Computed values

Cu₂AuGaSe₄ (#121) (+1% biaxial strain in the (100) plane) was studied in r2SCAN, where its V/N equals 22.3 Å³/atom.
SnSi2 (P6/mmm) was studied in r2SCAN+SOC (remark: doubtful: it includes the strain energy of another functional's geometry), where its relative energy vs. the C2/m polymorph equals 137.8 meV/atom.
ordered GaTe₀.₅Se₀.₅ (#186) (+1.6% biaxial strain in the (0001) plane) was studied in rev-vdW-DF2, where its V/N equals 28.5 Å³/atom.
Within LDA, Au₂PbSb (#123) is found to have a mean density of states in a window of roughly ±0.2 eV centred on EF of 0.447 states/eV per atom and an average Fermi velocity of 11.02 10⁵ m/s.
Within r2SCAN, CuInSn6 (R-3) (-2.4% uniaxial strain along [1-100]) (remark: doubtful) is found to have a mean density of states in a window of roughly ±0.2 eV centred on EF of 0.377 states/eV per atom and an energy relative to the unstrained structure of -11.75 meV/atom.
rock-salt neptunium nitride was studied in PBEsol+SOC, where its theoretical band gap equals 0.00 eV. When it is measured, the band gap is 0 eV (NaCl type, metallic, no gap).
Ag₃Au₅Al₆ (#38) (at 5 GPa) was studied in SevenNet-l3i5 (machine-learned potential), where its V/N equals 16.3 Å³/atom.
Rh₆CuNiGa₈ (#139) was studied in MACE-MPA-0 (machine-learned potential), where its elastic constant C44 equals 59.76 GPa, its Poisson's ratio νH in the Hill approximation equals 0.373, its longitudinal acoustic velocity (polycrystalline average) equals 4.802 km/s, its speed of sound (shear waves, polycrystal) equals 2.159 km/s and its θD from the mean sound velocity equals 302.5 K.
ordered CoPTe₀.₆₂₅Se₀.₃₇₅ (#1) (-2% biaxial strain in the (001) plane) was studied in r2SCAN, where its orientationally averaged effective hole mass (harmonic average) equals 0.466 m_0, its energy relative to the unstrained structure equals 14.03 meV/atom and its mean in-plane stress (negative in compression) equals -7.308 GPa.
LiLuNiPb (#216) (+1.5% biaxial strain in the (001) plane) was studied in LDA, where its theoretical band gap equals 0.23 eV.
Mn₅Fe₂Co₃ (#123) (+2% biaxial strain in the (100) plane) was studied in SevenNet-l3i5 (machine-learned potential), where its energy relative to the unstrained structure equals -2.480 meV/atom and its mean in-plane stress (negative in compression) equals -1.558 GPa.
Within PET-OMat-S (machine-learned potential), Ca₂PH (#129) is found to have a lowest optical phonon frequency at Γ (imaginary shown as negative) of 88.40 cm-1.
wolframite nickel tungstate (+3% uniaxial strain along [010]) was studied in PET-OMat-S (machine-learned potential), where its V/N equals 11.3 Å³/atom. Experimentally, unstrained NiWO4 (P2/c) has a volume of 10.65 Å³/atom (diffraction).
Within r2SCAN, Rb3VTe4 (I-43m) (on the lattice of K3VTe4) is found to have an elastic constant C11 of 37.63 GPa, an elastic constant C12 of 11.14 GPa and an elastic constant C44 of -2.76 GPa.
BaHfSb₂O₈ (#12) (+0.75% biaxial strain in the (001) plane) was studied in PBEsol (remark: doubtful), where its orientationally averaged effective hole mass (harmonic average) equals 3.357 m_0.
Ca₂TiSnPN₃ (#6) (on the lattice of Ca2ZrSnPN3) was studied in r2SCAN, where its average nearest-neighbour interatomic distance equals 2.222 Å and its ⟨dNN⟩ (Ti site, 3-fold coordination) equals 2.067 Å.
Within SOGGA, RuInS₄ (#14) is found to have a mean density of states in a window of roughly ±0.4 eV centred on EF of 0.471 states/eV per atom.
Within PBEsol+SOC, Ta (tantalum) (#223) is found to have a mean density of states in a window of roughly ±0.2 eV centred on EF of 1.084 states/eV per atom.
ordered MgS₀.₈Te₀.₂ (#82) was studied in TASK, where its median of the energy distribution of optical transitions equals 8.676 eV.
TiNb₄N₅ (#12) was studied in WC, where its mean density of states in a window of roughly ±0.2 eV centred on EF equals 0.429 states/eV per atom.
Within HSE06+D3, Ge2H6O2Se (Cmcm) (remark: doubtful) is found to have an orientationally averaged effective hole mass (harmonic average) of 1.423 m_0.
RuCuPtAl (#216) was studied in SOGGA, where its theoretical band gap equals 0.00 eV.
Within SevenNet-0 (machine-learned potential), ScPtCu₂ (#123) (remark: doubtful: it relaxed to a cell whose proportions differ from the given one's by over 8%) is found to have an elastic constant C44 of 37.91 GPa, a Poisson's ratio νH in the Hill approximation of 0.367, a longitudinal acoustic velocity (polycrystalline average) of 3.869 km/s, a speed of sound (shear waves, polycrystal) of 1.773 km/s and a θD from the mean sound velocity of 241.8 K.
Fe₃C (iron carbide) (#167) was studied in PBEsol, where its mean density of states in a window of roughly ±0.2 eV centred on EF equals 0.842 states/eV per atom, its spin polarization ratio near the Fermi energy equals -43.97 % and its max. atomic spin moment ms equals 1.777 Bohr magnetons.